Calculated properties

With DFT (PBEsol), we obtain for CdHgTe2 (space group R-3m, #166) a volumetric mass density of 8.687 g/cm³, an avg. NN distance rNN of 2.997 Å, an a-axis length of 4.242 Å, a c of 20.90 Å and a Cd-site bond length averaged over the 6 nearest neighbours of 2.988 Å. Calculations on ScAlN2 (space group R3m, #160) with DFT (PBE) yield a volumetric mass density of 3.281 g/cm³, an avg. NN distance rNN of 1.961 Å, an a-axis length of 3.277 Å, a c of 16.32 Å and a Sc-site bond length averaged over the 4 nearest neighbours of 2.075 Å. With PBE+D3(BJ), we obtain for W2Ti2S7Se (space group Cm, #8) a volumetric mass density of 5.851 g/cm³, an avg. NN distance rNN of 2.413 Å, an a-axis length of 24.60 Å, a unit-cell edge length b of 3.216 Å, a c of 5.652 Å and a β angle of the conventional unit cell of 103.2 °. Calculations on gold(I) sulfide (Au2S) (space group Cmcm, #63) with DFT (PBE) yield a volumetric mass density of 9.056 g/cm³, an avg. NN distance rNN of 2.371 Å, an a-axis length of 4.593 Å, a unit-cell edge length b of 9.328 Å, a c of 7.293 Å and a mean first-shell distance at the Au site of 2.510 Å. Experimentally, Au2S (cubic, Pn-3m) has a density of 11 g/cm³ (298 K). With DFT (PBE), we obtain for ZrFe6Ge6 (space group P6/mmm, #191) a volumetric mass density of 7.958 g/cm³, an avg. NN distance rNN of 2.524 Å, an a-axis length of 5.064 Å, a c of 8.098 Å and a Zr-site bond length averaged over the 20 nearest neighbours of 3.097 Å. When it is measured, a = 5.065, c = 8.057 Å (powder X-ray diffraction). Calculations on Co4IrSi10 (space group C2/m, #12) with DFT (PBE) yield a volumetric mass density of 5.880 g/cm³, an avg. NN distance rNN of 2.322 Å, an a-axis length of 12.67 Å, a unit-cell edge length b of 3.816 Å, a c of 9.387 Å and a β angle of the conventional unit cell of 118.1 °. With r2SCAN meta-GGA, we obtain for Ga4NPAs2 (space group I-4, #82) a volumetric mass density of 5.256 g/cm³, an avg. NN distance rNN of 2.160 Å, an a-axis length of 5.338 Å, a c of 10.50 Å and a mean first-shell distance at the Ga site of 2.008 Å. With PBE+D3(BJ), we obtain for AlLuO3 (space group P3m1, #156) a volumetric mass density of 7.146 g/cm³, an avg. NN distance rNN of 1.934 Å, an a-axis length of 3.247 Å, a c of 6.363 Å and a Lu-site bond length averaged over the 6 nearest neighbours of 2.187 Å. Experiment gives AlLuO3 (perovskite, Pnma) a density of 8.3 g/cm³ (single crystal, Ce-activated). With DFT (PBEsol), we obtain for HfZr3V2N6 (space group P-3m1, #164) (remark: doubtful) a volumetric mass density of 8.075 g/cm³, an avg. NN distance rNN of 2.190 Å, an a-axis length of 3.033 Å, a c of 16.47 Å and a V-site bond length averaged over the 6 nearest neighbours of 2.119 Å. With DFT (PBE), we obtain for Ag3I2Br (space group P-6m2, #187) a volumetric mass density of 6.411 g/cm³, an avg. NN distance rNN of 3.020 Å, an a-axis length of 4.303 Å, a c of 10.62 Å and a mean first-shell distance at the Ag site of 3.069 Å. With r2SCAN+D3(BJ), we obtain for lithium chloride (LiCl) (space group Fm-3m, #225) (at a pressure of 3 GPa) (remark: doubtful) a volumetric mass density of 2.359 g/cm³, an avg. NN distance rNN of 2.462 Å and a mean first-shell distance at the Li site of 2.462 Å. Measurements on LiCl (rock salt, Fm-3m) at ambient pressure find a density of 2.068 g/cm³ (295 K, X-ray density). Calculations on Ga4N2PAs (space group Imm2, #44) with PBE+D3(BJ) yield a volumetric mass density of 4.286 g/cm³, an avg. NN distance rNN of 2.114 Å, an a-axis length of 3.674 Å, a unit-cell edge length b of 13.60 Å, a c of 6.404 Å and a Ga-site bond length averaged over the 3 nearest neighbours of 2.128 Å.